Task: estimate the r2SCAN result for Al1 Fe1 Tb1 (space group Amm2, No. 38).
Answer: volume 18 Å³/atom

Q: What does r2SCAN give for a (211)-oriented surface of L21 Pd2TiIn?
A: The surface energy is 1.6 J/m2.

Task: estimate the r2SCAN result for B2 Ir2 Sc1 (space group I4/mmm, No. 139).
Answer: depth of absorption at 30.4 nm by TDDFT 9.3 nm, depth of absorption at 58.4 nm by TDDFT 6.7 nm, reflectance at 30.4 nm by TDDFT 3.85 % and reflectance at 58.4 nm by TDDFT 21.1 %

Task: estimate the r2SCAN+U result for K2MoF5 (space group C2/c).
Answer: bulk modulus 34 GPa

Task: estimate the r2SCAN result for a (01-12)-oriented surface of Lu4 O9 Ra3 (space group R-3, No. 148).
Answer: ionization energy 4.0 eV

Task: estimate the r2SCAN result for nickel (non-spin-polarized).
Answer: volume 10 Å³/atom
Measurements on Ni (Fm-3m) find a volume of 10.94 Å³/atom (diffraction).

Q: What does r2SCAN give for K1 O5 Sr2 Ta1 (space group Immm, No. 71)?
A: The volume is 16 Å³/atom.

Task: estimate the r2SCAN result for Ge1 Rh1 Y2 (space group Amm2, No. 38).
Answer: volume 22 Å³/atom

Task: estimate the Boltzmann equation in r2SCAN+rVV10, with H's mass set to 79.9 result for LaHI2 (space group P63/mmc) (temperature: 300, mass of: H, mass: 79.9).
Answer: share of the lattice thermal conductivity that is tunnelling between modes at 300 K by the Boltzmann equation in r2SCAN, with one element's mass changed 1.39 %, share of the heat-carrying phonons' scattering that is by four-phonon collisions at 300 K by the Boltzmann equation in r2SCAN, with one element's mass changed 6.4 %, free path beyond which half of the heat is carried at 300 K by the Boltzmann equation in r2SCAN, with one element's mass changed 26.0 nm, lattice thermal conductivity along a at 300 K by the Boltzmann equation in r2SCAN, with one element's mass changed 4.31 W/(m K), lattice thermal conductivity along b at 300 K by the Boltzmann equation in r2SCAN, with one element's mass changed 4.31 W/(m K) and lattice thermal conductivity along c at 300 K by the Boltzmann equation in r2SCAN, with one element's mass changed 0.86 W/(m K)

Task: estimate the HSE06 result for Cs2 Sn1 Te4 Zn1 (space group I-42m, No. 121).
Answer: calculated least direct gap 2.17 eV, calculated band gap with spin-orbit coupling 1.42 eV, density 5.03 g/cm³ and energy above competing phases 23 meV/atom

Task: estimate the r2SCAN result for Ni3 S8 Ta2 (space group Pbam, No. 55).
Answer: energy of formation -0.9 eV/atom

Q: What does r2SCAN give for B1 Pd3 (space group Pnma, No. 62)?
A: The density is 10.78 g/cm³, the energy above competing phases is -8 meV/atom, the cohesive energy is 4.89 eV/atom and the states at Fermi level is 0.36 per eV per atom.
Experiment gives it a density of 10.925 g/cm³ (X-ray).

Task: estimate the r2SCAN+rVV10 result for luzonite-type InGa3P4.
Answer: volume 21 Å³/atom

Task: estimate the an optimally tuned hybrid with spin-orbit coupling result for pyrochlore Lu2Ti2O7 (space group Fd-3m).
Answer: calculated band gap 4.7 eV

Q: What does r2SCAN give for Mg1 N2 Zn2 (space group Ibca, No. 73)?
A: The energy of formation is -0.3 eV/atom.

Q: What does r2SCAN give for MgFeCr4O8 (space group F-43m) (remark: the magnetic order is undecided)?
A: The net moment is 0.1 μB/atom.